DFT results

crystal	space group	case	functional	result	measured
LuThFe4P4	P4/mmm	-	r²SCAN	mean atomic volume 14 Å3/atom	-
trigonal IrTeCl	No. 164	-	r2SCAN+D4	total magnetic moment per atom 0.0 μB/atom	-
tetragonal RbCoO2	No. 129	-	r2SCAN+rVV10	highest magnetic moment on any atom 2.58 μB; Js 0.00 T	-
trigonal Cs2ZrF6	No. 164	-	r2SCAN+rVV10	E_form -3.7 eV atom⁻¹	-
rhombohedral CsVF6	No. 148	-	r²SCAN	theoretical density 3.64 g/cc; E_hull (compound itself excluded from the hull) -150 meV atom⁻¹; cohesive energy Ec 4.44 eV atom⁻¹	-
tetragonal Cs3SbTe4	No. 114	-	r²SCAN	E_form -0.9 eV atom⁻¹	-
rocksalt CaS	No. 225	-	an optimally tuned hybrid (PBE-based)	calculated difference between the minimum direct gap and the fundamental gap with the optimally tuned hybrid functional 0.97 eV; tuned SR EXX fraction 35.6 %; spatial spread of the Wannier orbital on which the hybrid functional is tuned 2.09 Å²	-
monoclinic LaBi2O4Cl	No. 15	-	PBE	theoretical density 6.88 g/cc; E_hull (compound itself excluded from the hull) 14 meV atom⁻¹; cohesive energy Ec 4.87 eV atom⁻¹	-
orthorhombic YBO3	No. 62	-	r2SCAN+U	calculated E_gap 5.5 eV	-
YCr(BO3)2	R-3	double counting: following, kelvin: 600	PBEsol+DMFT at 600 K, paramagnetic	PM-phase electronic gap within DMFT 3.3 eV; largest PM-state long-lived site magnetic moment along one axis calculated with DMFT 3.0 μB; highest DMFT-calculated instantaneous local moment along the quantization axis 3.10 μB	-
orthorhombic SrEuGe2	No. 38	-	r²SCAN	highest magnetic moment on any atom 6.87 μB; Js 0.76 T; spin polarization ratio at the Fermi energy (absolute value) 58 %; energy gain of the FM state over the most stable alternative spin configuration 10 meV per magnetic atom	-
hexagonal LaZnGa	No. 186	-	r²SCAN	mean atomic volume 23 Å3/atom	-
hexagonal Mg2Hf2CuP4	No. 187	-	r²SCAN	theoretical density 6.22 g/cc; E_hull (compound itself excluded from the hull) 58 meV atom⁻¹; cohesive energy Ec 4.66 eV atom⁻¹; density of states at the Fermi energy 0.27 per eV per atom	-
CaO	-	start: r²SCAN	G0W0@r2SCAN	smallest direct quasiparticle gap from G0W0 on top of r2SCAN 6.90 eV; offset of the smallest direct gap above the band gap in G0W0 starting from r2SCAN 0.45 eV	smallest direct gap = 7.08 eV (assigned to Γ though others put the least direct gap at X, at an unstated temperature)
monoclinic KB2F7	No. 14	-	GW (G0W0@r2SCAN)	calculated E_gap 13.8 eV	-
trigonal Mg2NBr	No. 164	-	r²SCAN	mean atomic volume 18 Å3/atom	-